Computed values

We ran r2SCAN meta-GGA on Cu in Fm-3m (in compression along [111], other stresses relaxed) (remark: past the first instability in r2SCAN) and found that its ε_trans along [1-10] at ε_axial = −14% is 7.0 %, its ε_trans along [1-10] at ε_axial = −16% is 8.9 %, its ε_trans along [1-10] at ε_axial = −18% is 11.0 % and its ε_trans along [1-10] at ε_axial = −20% is 13.4 %.

When an O atom (bonded to 4 In; 2.80 Å from the defect) at an O vacancy holding two H (charge +2; as one H on metal and a hydroxyl; the missing O was bonded to 2 In, 1 Ga and 1 Zn; nearest metals In at 2.1 Å, Zn at 2.2 Å, In at 2.2 Å, Ga at 2.4 Å and Ga at 3.7 Å) in amorphous 10:1:1 indium-gallium-zinc oxide is calculated with LAK on r2SCAN geometries (remark: such values missed their lab check; a learned potential made the glass), the ¹⁷O quadrupole coupling constant (C_Q) is 2.62 MHz.

When wurtzite Al0.67Sc0.33N with C on 4.17% of the anion sites and O on 4.17% of the anion sites (stress-free, one quasi-random Al32Sc16C2N44O2 cell, single domain) is calculated with r2SCAN+rVV10 (remark: not checked against measurements), the piezoelectric coefficient e33 is 2.61 C m⁻², the piezoelectric coefficient e31 is -0.75 C m⁻², the piezoelectric coefficient e15 is -0.25 C m⁻² and the e31,eff of a substrate-clamped thin film is -2.36 C m⁻².

When the aqueous reaction HF + Y(OH)2(OYCl2(H2O))(H2O) → YFCl2(H2O) + Y(OH)3(H2O) (undissociated molecules at 1 mol/L in pure water, no explicit solvent) is calculated with LC-ωPBE-D3(BJ)/SMD//B3LYP-D4 (remark: checked against only a few measurements; the continuum hydrates HF too weakly), the G(products) − G(reactants) at 25 °C is -24.2 kJ/mol.

We ran r2SCAN+rVV10//rev-vdW-DF2 on the dissociation step AlH2(N(CH3)3)(ad) → AlH2(ad) + N(CH3)3(ad) on the Ru(0001) slab (remark: this method puts whole depositions too far uphill) and found that its reaction energy at infinite separation of the adsorbed species is 0.61 eV.

When the initial uptake of tricarbonyl(2,3-dimethylbutadiene)ruthenium with no inhibitor on bare Ru(0001) versus AlN(0001), with NH2 on three in four of the top Al atoms and NH3 on the rest (precursor at 10 Pa) is calculated with transition-state theory on optB88-vdW//r2SCAN+rVV10 (no better than guessing on published processes) (remark: r2SCAN+rVV10 missed its lab check on sticking probabilities; first steps on ideal surfaces, not a film's selectivity; this approach missed its lab check on selectivity; uptake on AlN may be too low; uptake on Ru(0001) may be too high), the log10 of the relative uptake rate on Ru(0001) versus AlN at 150 °C is 16.2, the log10 of the relative uptake rate on Ru(0001) versus AlN at 250 °C is 13.8 and the log10 of the relative uptake rate on Ru(0001) versus AlN at 350 °C is 12.2.

When gaseous GeCpMe3⁻ (doublet, in loosely held pieces, anion of: (cyclopentadienyl)trimethylgermane) is calculated with ωB97X-D3(BJ) (remark: the ion is at best metastable), the zero-point vibrational energy is 5.167 eV.

We ran PBE0-D3(BJ)/SMD//B3LYP-D4 on the aqueous cleavage of the Ge-Ge bond of Ge(GeH3)(OH)2-GeH3 (a cluster model of germanium) by HF (3 further explicit waters, etchant at 1 mol/L, an alternative to the lowest path found, direct path with no adduct) (remark: this method missed its lab check; ωB97M-V's barriers for Ge and SiGe are far above those from measured etch rates) and found that its overall free-energy barrier ΔG‡ (25 °C, largest climb from the reactants or any earlier minimum) is 136.5 kJ/mol.

We ran GGA-PBEsol on Al1 B2 in P6/mmm, No. 191 and found that its a-axis length is 2.9975 Å and its lattice parameter c is 3.2646 Å. In the lab, Al1 B2 (P6/mmm) shows a = 3.004, c = 3.252 Å (polycrystal, 295 K, X-ray diffraction).

When the Ir–Hg pair (neutral atoms, isolated) (lowest-energy state found, with respect to the isolated atoms) is calculated with scalar-relativistic Hartree-Fock (remark: not checked against measurements; lacks spin-orbit coupling, which matters here), the interaction energy at a separation of 2 Å is 5.838 eV, the interaction energy at a separation of 2.2 Å is 2.327 eV, the interaction energy at a separation of 2.4 Å is 0.863 eV and the interaction energy at a separation of 2.6 Å is 0.320 eV.

We ran unimolecular rate theory on ωB97M(2)//PBE0-D3(BJ) on gaseous BH2I (N2 bath gas at 100 Pa, reactant at 10 Pa) (remark: the same calculation in ωB97M-V missed its lab check on main-group rates) and found that its log₁₀ k_uni,tot (s⁻¹), upper bound for one-step decomposition at T = 100 °C is -38.6, its log₁₀ k_uni,tot (s⁻¹), upper bound for one-step decomposition at T = 200 °C is -28.0, its log₁₀ k_uni,tot (s⁻¹), upper bound for one-step decomposition at T = 300 °C is -21.2 and its log₁₀ k_uni,tot (s⁻¹), upper bound for one-step decomposition at T = 400 °C is -16.4.

We ran ωB97M-V//ωB97X-D3(BJ) on the gas-phase dissociative electron attachment e⁻ + tBuBr → tBu⁻ + Br (parent molecule: tert-butyl bromide) (remark: not checked against measurements) and found that its thermodynamic threshold energy at 0 K is 3.03 eV.

We ran CCSD(T)//ωB97X-D3(BJ) on the dissociation of FeOBr into FeBr and O in the gas phase (remark: not checked against measurements; some of this molecule's thresholds have a large triples correction; a ground state's spin is unsure) and found that its energy required to break the bond at T = 0 K is 4.84 eV.

We ran r2SCAN-D4//ωB97X-D3(BJ) on the dissociation of CHI into CH and I in the gas phase (remark: not checked against measurements; a ground state's spin is unsure) and found that its energy required to break the bond at T = 0 K is 2.84 eV.

When ligand exchange between Ga(CH3)3 and SiH3N(CH3)2 to give Ga(N(CH3)2)(CH3)2 and SiH3CH3 in the gas phase is calculated with transition-state theory with Eckart tunneling on PW6B95-D3(BJ)//ωB97X-D3(BJ) (remark: not checked against measurements), the log10 rate constant (cm3 molecule-1 s-1, 100 °C, high-P limit) is -24.3, the log10 rate constant (cm3 molecule-1 s-1, 200 °C, high-P limit) is -22.6, the log10 rate constant (cm3 molecule-1 s-1, 300 °C, high-P limit) is -21.4 and the log10 rate constant (cm3 molecule-1 s-1, 400 °C, high-P limit) is -20.5.

We ran rev-vdW-DF2 on the elementary step CCN* → CN* + C* on NiAl(110) with mixed Al/Ni termination (remark: not checked against measurements) and found that its reaction energy at infinite separation of the adsorbed species is -0.16 eV.